Calculated properties

monoclinic zirconium tantalum sulfide (Zr3TaS8) (No. 10) by PBE+D3(BJ) => computed band gap 0.00 eV
trigonal scandium indium gallium oxide (Sc2InGaO6) (No. 164), biaxially strained by +0.8% in the (0001) plane by PBEsol => strain normal to the (0001) plane -0.535 %
4H-SiC (P63mc), -1.5% biaxial strain in the (0001) plane by CHGNet 0.3.0+D3(BJ) (machine-learned potential) => volume 10.1 Å³ per atom; vs experiment: unstrained SiC (R3m): volume 10.33 Å³/atom (diffraction)
hexagonal SiGe (No. 187) by PBEsol => computed smallest direct gap 0.462 eV
monoclinic cadmium mercury telluride (Cd5Hg3Te8) (No. 6), ordered Pm structure with 50% unlike-atom pairs by PET-OMat-S (machine-learned potential) => formation energy -0.34 eV per atom
rhombohedral lithium niobium bismuth oxide (Li2NbBiO6) (No. 148), uniaxially strained by +3% along [0001] by PET-OMAD-S (machine-learned potential) => volume 11.3 Å³ per atom
gold by rVV10 => volume 18.7 Å³ per atom; vs experiment: volume 16.88 Å³/atom (293 K, diffraction)
hexagonal barium phosphide (Ba3P) (No. 193) by r2SCAN+SOC => volume 59.0 Å³ per atom